AM05 run on fcc gold finished: volume per atom = 17.2 Å3/atom; vs measured: volume 16.96 Å³/atom (diffraction)
optB88-vdW run on Ti2CuAl (Cmmm) finished: volume per atom = 15.3 Å3/atom
PET-MAD-S 1.6 (machine-learned potential) run on 6H-carborundum (P6₃mc, hexagonal), P63mc (form 1) before relaxation finished: volume per atom = 10.4 Å3/atom; vs measured: volume 10.36 Å³/atom (6-layer polytype, diffraction)
DFT (PBEsol) run on Ag3Cu3Sn2 (Amm2), -0.8% biaxial strain in the (001) plane finished: volume per atom = 16.1 Å3/atom